compound, space group, case, method, remark, result, measured
rhombohedral Ba₃MoO₆, R-3, "point defect S_O (site 1 of 2), 1 in 24", HSE06 hybrid DFT, -, lattice constant a 10.33 Å; lattice constant c 12.14 Å; mean distance from the doped site to its nearest neighbour 2.604 Å; change in volume per atom 2.407 %, -
rhombohedral RuPt₂Al₄, R-3m, "point defect Co_Pt, 1 in 8", r2SCAN meta-GGA, -, lattice constant a 4.196 Å; lattice constant c 20.48 Å; mean distance from the doped site to its 11 nearest neighbours 2.600 Å; change in volume per atom -1.371 %, -
monoclinic Ga₇AlP₃As₅, Cm, "point defect N_P (site 3 of 3), 1 in 6", r2SCAN meta-GGA, -, lattice constant a 12.94 Å; lattice constant b 3.916 Å; lattice constant c 13.51 Å; mean distance from the doped site to its 4 nearest neighbours 2.049 Å; change in volume per atom -3.415 %, -
monoclinic Ba₂LaCu₅S₆, C2/m, "point defect Cl_S (3-fold site), 1 in 12", r2SCAN meta-GGA, -, lattice constant a 14.04 Å; lattice constant b 4.135 Å; lattice constant c 10.31 Å; mean distance from the doped site to its 3 nearest neighbours 2.895 Å; change in volume per atom 2.471 %, -
trigonal Cd₃ZnS₃Te, P3m1, -, r2SCAN meta-GGA, -, lattice constant a 4.178 Å; lattice constant c 13.82 Å, -
chalcopyrite MgGeP₂, -, "point defect Se_Ge, 12.5% Se", HSE06 hybrid DFT, -, lattice constant a 5.771 Å; lattice constant c 10.74 Å; mean distance from the doped site to its 4 nearest neighbours 2.504 Å; change in volume per atom 1.483 %, -
wolframite-type GaTaO₄, -, "point defect Rh_Ga, 1 in 4", r2SCAN meta-GGA, -, lattice constant a 4.579 Å; lattice constant b 5.603 Å; lattice constant c 5.009 Å; mean distance from the doped site to its 6 nearest neighbours 2.031 Å; change in volume per atom 1.031 %, -
rhombohedral SnSb₂Te₄, R-3m, "point defect Bi_Sn, 1 in 4", r²SCAN+rVV10, -, lattice constant a 4.372 Å; lattice constant c 41.49 Å; mean distance from the doped site to its 6 nearest neighbours 3.153 Å; change in volume per atom 0.370 %, -
HfNbSn2S8, P3m1, "Br substituting for S (site 7 of 8), 1 in 24", r²SCAN+D3(BJ), -, lattice constant a 3.606 Å; lattice constant c 23.87 Å; mean distance from the doped site to its 3 nearest neighbours 2.843 Å; change in volume per atom 1.355 %, -
monoclinic CuFe₄NiO₈, C2/m, "point defect Mn_Fe (4-fold site), 25% Mn", r2SCAN meta-GGA, doubtful: two programs disagree under PBEsol, lattice constant a 10.21 Å; lattice constant c 5.943 Å, -
cubic Ta₃Ga₂N, P4₁32, "point defect P_N, 25% P", r2SCAN meta-GGA, -, lattice constant a 7.087 Å; mean distance from the doped site to its 6 nearest neighbours 2.389 Å; change in volume per atom 4.673 %, -
A15 Cr₃Rh, -, "point defect Hf_Rh, 12.5% Hf", DFT (PBEsol), -, lattice constant a 4.600 Å; mean distance from the doped site to its 12 nearest neighbours 2.644 Å; change in volume per atom 1.762 %, -
tetragonal BeGaAlSe₄, I-4, "point defect Pb_Al, 1 in 8", r2SCAN meta-GGA, -, lattice constant a 5.474 Å; lattice constant c 10.72 Å; mean distance from the doped site to its 4 nearest neighbours 2.751 Å; change in volume per atom 1.941 %, -
CuSe, Cmcm, "Br substituting for Se (4-fold site), 1 in 18", DFT (PBEsol), -, lattice constant a 3.837 Å; lattice constant b 7.009 Å; lattice constant c 17.18 Å; mean distance from the doped site to its 4 nearest neighbours 2.622 Å; change in volume per atom 1.113 %, -
orthorhombic Ti₃Si, Cmcm, -, r2SCAN meta-GGA, doubtful: the cell's symmetry or starting geometry may have kept it from a lower structure, lattice constant a 5.759 Å; lattice constant b 9.546 Å; lattice constant c 4.496 Å, -
hexagonal La₃MnGaS₇, P6₃, "point defect P_S (site 1 of 3), 1 in 14", r2SCAN meta-GGA, not the ground state, lattice constant a 10.24 Å; lattice constant c 6.167 Å; mean distance from the doped site to its nearest neighbour 2.232 Å; change in volume per atom 0.651 %, -
wurtzite ZnTe, -, "point defect Ta_Zn, 1 in 18", r2SCAN meta-GGA, -, lattice constant a 4.337 Å; lattice constant c 7.110 Å; mean distance from the doped site to its 4 nearest neighbours 2.736 Å; change in volume per atom 1.256 %, -
tetragonal Co₅Pt₃Pd₂, P4/mmm, -, r2SCAN meta-GGA, -, lattice constant a 2.664 Å; lattice constant c 18.70 Å, -
monoclinic Pb₆Se₅Te, C2/m, -, r2SCAN meta-GGA, -, lattice constant a 7.641 Å; lattice constant b 13.25 Å; lattice constant c 7.643 Å; density 8.044 g/cm³; mean distance to the nearest neighbour 3.079 Å; β of the conventional cell 109.5 °, -
trigonal ZrTi₃Zn₈, P3m1, -, r2SCAN meta-GGA, -, lattice constant a 5.072 Å; lattice constant c 8.205 Å, -
hexagonal Nb₂AuC, P6₃/mmc, "point defect B_C, 1 in 8", r2SCAN meta-GGA, -, lattice constant a 3.164 Å; lattice constant c 13.87 Å; mean distance from the doped site to its 6 nearest neighbours 2.209 Å; change in volume per atom 0.431 %, -
cubic perovskite RbCaH₃, -, "point defect Ag_Ca, 1 in 8", r2SCAN meta-GGA, -, lattice constant a 4.459 Å; mean distance from the doped site to its 6 nearest neighbours 2.027 Å; change in volume per atom -3.682 %, -
Ca5Ga3, Fmmm, -, r2SCAN meta-GGA, -, lattice constant a 11.20 Å; lattice constant b 11.20 Å; lattice constant c 14.86 Å, -
orthorhombic LuFeO₃, Pnma, -, HSE06 hybrid DFT, -, lattice constant a 5.554 Å; lattice constant b 7.605 Å; lattice constant c 5.225 Å; density 8.391 g/cm³; mean distance to the nearest neighbour 2.042 Å; shortest distance between two atoms 2.001 Å, "a = 5.215, b = 5.554, c = 7.564 Å (orthorhombic perovskite, Pbnm setting, powder XRD, on the paper's own axes), density 8.46 g/cm³ (single crystal, X-ray density, X-ray diffraction)"